Simulation summary

We ran SCAN on Tl2BiP2S7 in C2/c, no. 15 and found that its average volume per atom is 26.2 Å³ per atom. When it is measured, the volume is 25.30 Å³/atom (175 K, diffraction).
We ran vdW-DF-cx on spinel CdIn2O4 in Fd-3m and found that its formation energy from the elements is -1.54 eV atom⁻¹.
When P2Se5 in P2_1/c, no. 14 is calculated with PBE, the a is 7.210 angstrom, the b lattice parameter is 22.382 angstrom, the c is 6.251 angstrom and the angle between the a and c axes is 114.67 deg.
We ran PBEsol on KBaB5O9 in P21/c and found that its a is 6.677 angstrom, its b lattice parameter is 14.488 angstrom and its angle between the a and c axes is 104.62 deg.
When tetragonal TiBe12 is calculated with BLYP, the shear modulus (isotropic average) is 124 GPa, the orientation-averaged Young's modulus is 278 GPa, the isotropic transverse contraction ratio is 0.123, the elastic modulus C11 is 334 GPa, the elastic modulus C12 is 4.3 GPa and the elastic modulus C13 is 40.1 GPa. In the lab, it shows a shear modulus of 127 GPa (ceramic, ultrasonic velocity), a Young's modulus of 282 GPa (D2b) and a Poisson's ratio of 0.099 (D2b).
When ErBiW2O9 in Pnma (on the r2SCAN structure) is calculated with r2SCAN with independent particles and HSE06's gap, where absorption reaches 1 per μm (remark: by direct transitions alone, 0.30 eV above the indirect gap; 4f levels left out), the computed E_g (optical) is 4.49 eV.
We ran vdW-DF2 on FeB-type HfSi and found that its formation energy from the elements is -0.48 eV atom⁻¹. Experimentally, it has a formation enthalpy of -142 kJ/mol, or -0.737 eV/atom (298 K).
When Bi7O5F11 in C2 is calculated with BLYP, the a is 13.755 angstrom, the b lattice parameter is 5.800 angstrom, the c is 9.456 angstrom and the angle between the a and c axes is 96.30 deg. Measurements on it find a = 13.524, b = 5.529, c = 9.189 Å (293 K, powder X-ray diffraction, on the paper's own axes).
When Zr2Ag in I4/mmm, no. 139 is calculated with r2SCAN, the a is 3.262 angstrom and the c is 12.020 angstrom. Measurements on Zr2Ag (I4/mmm) find a = 3.253 Å (C11b).
We ran BLYP on brucite Mg(OH)2 in P-3m1, no. 164 (remark: without LO-TO splitting) and found that its highest optical phonon frequency at Γ is 3735 1/cm. In experiments on it, the highest zone-centre phonon is 3697 cm⁻¹ (brucite, powder, FTIR).
When Ba6BiB3S12 in P2_1/c, no. 14 is calculated with PBEsol, the formation energy from the elements is -1.46 eV atom⁻¹.
When LiCaAlF6 in P-31c is calculated with r2SCAN, the formation energy from the elements is -3.87 eV atom⁻¹.
When NbF5 in C2/m, no. 12 is calculated with rVV10, the average volume per atom is 14.0 Å³ per atom. Experiment gives NbF5 (C2/m) a volume of 14.72 Å³/atom (diffraction).
We ran optB88-vdW on BaMn2Sb2 in I4/mmm and found that its formation energy from the elements is -0.45 eV atom⁻¹.
We ran rev-vdW-DF2 on cubic Laves phase HfZn2 and found that its average volume per atom is 16.1 Å³ per atom. Experiment gives it a volume of 16.34 Å³/atom (diffraction).
We ran revTPSS on WAl4 in Cm and found that its a is 5.238 angstrom, its b lattice parameter is 17.655 angstrom, its c is 5.194 angstrom and its angle between the a and c axes is 99.88 deg.
We ran AM05 on D022 TiAl3 and found that its average volume per atom is 15.6 Å³ per atom.
When Sr2ZnSn2OS6 in P-42_1m, no. 113 is calculated with HSE06+D3, the a is 9.566 angstrom and the c is 6.262 angstrom. In experiments on it, a = 9.664, c = 6.33 Å (tetragonal).
When Heusler Rh2MnSn in Fm-3m is calculated with r2SCAN+D3, the formation energy from the elements is -0.62 eV atom⁻¹.
When Ta4AlC3 in P63/mmc is calculated with r2SCAN+D4, the average volume per atom is 12.7 Å³ per atom. Experiment gives it a volume of 12.64 Å³/atom (293 K, diffraction).
When tetragonal scheelite BiVO4 is calculated with LDA, the computed bandgap energy is 2.02 eV.
When L21 Pd2ZrIn is calculated with PBE, the a is 6.628 angstrom. As measured, it has a = 6.553 Å (polycrystal, powder X-ray diffraction).
When orthorhombic PdS2 in Pbca, no. 61 is calculated with MS2, the a is 5.445 angstrom, the b lattice parameter is 5.540 angstrom and the c is 8.153 angstrom. Measurements on it find a = 5.46, b = 5.541, c = 7.531 Å (diffraction, on the paper's own axes).
When Tl2CeP2S7 in P2_1/c, no. 14 is calculated with vdW-DF2, the m_spin(Ce) is 0.99 μB.